| formula | space group | system | method | remark | result | lab value |
|---|---|---|---|---|---|---|
| Li2Au3Cl6 | C2/m | at 4.5 GPa | revTPSS | - | calculated band gap 0.00 eV | - |
| MnCoNiSi | F-43m | - | SevenNet-l3i5 (machine-learned potential) | - | formation energy -0.40 eV per atom | - |
| MnCoP | P-62m | -1.2% biaxial strain in the (0001) plane | PET-OMat-S (machine-learned potential) | - | energy relative to the unstrained cell 1.820 meV/atom; mean in-plane stress, positive in tension -2.457 GPa | - |
| FePtNi2 | Pmmm | +1.6% biaxial strain in the (001) plane, other dimensions held | r2SCAN meta-GGA | - | density of states within about 0.2 eV of the Fermi level 0.804 states/eV per atom; mean Fermi velocity 3.303 10⁵ m/s; spin polarisation near the Fermi level -61.48 %; largest spin moment on one atom 3.183 μB | - |
| ZnCo | P$\bar{6}$m2, no. 187 | - | DFT (PBE) | - | net magnetic moment 0.67 μB per atom | - |
| GaNi$_3$ | Pm$\bar{3}$m, no. 221 | - | DFT-LDA | - | lowest optical phonon at the zone centre (negative if imaginary) 185.1 cm⁻¹ | - |
| SiC | P63mc | -0.8% biaxial strain in the (0001) plane | HSE06@PBE | - | calculated band gap 2.89 eV | unstrained SiC (4H, P63mc): band gap 3.2 eV (scanning tunnelling spectroscopy) |
| Ni$_5$Pd$_2$IrSi$_8$ | Pm, no. 6 | ε_[100] = -0.75%, uniaxial | DFT (PBE) | - | volume 13.2 Å³ per atom | - |
| Sn$_2$S$_3$Se | P3m1, no. 156 | (0001) plane strained biaxially by -1% | PBE+D3(BJ) | - | mean electron effective mass 0.33 electron masses | - |
| TiZrBa$_2$O$_6$ | P4/mmm, no. 123 | under 8 GPa | DFT (PBE) | doubtful | hole mass (harmonic mean over directions) 1.285 m_e | - |
| BiAl₂Ni₄Sb | Pm | uniaxial strain ∥ [001]: +1% | r2SCAN meta-GGA | - | density of states within about 0.2 eV of the Fermi level 0.388 states/eV per atom | - |
| Ta$_2$Ca$_2$O$_7$ | Fd$\bar{3}$m, no. 227 | +1.5% biaxial (111) strain at constant perpendicular cell length | HSE06@PBE | - | calculated band gap 4.29 eV | - |
| MoWS$_4$ | - | atomically thin sheet, -0.5% in-plane biaxial strain | DFT (PBE) | without LO-TO splitting | highest zone-center phonon frequency 450 cm⁻¹ | - |
| MgZn3O4 | P3m1 | -1.6% biaxial strain in the (0001) plane | HSE06@PBE | - | calculated band gap 2.99 eV | MgZn3O4 (alloy, P63mc): band gap 3.83 eV (film, optical absorption) |
| SnBrI | - | atomically thin sheet, cell parameters taken from PbBrI | HSE06@PBE | - | calculated band gap 2.79 eV | - |
| Sc2CO | P-6m2 | - | DFT (PBE) | - | lowest optical phonon at the zone centre (negative if imaginary) 238.3 cm⁻¹ | - |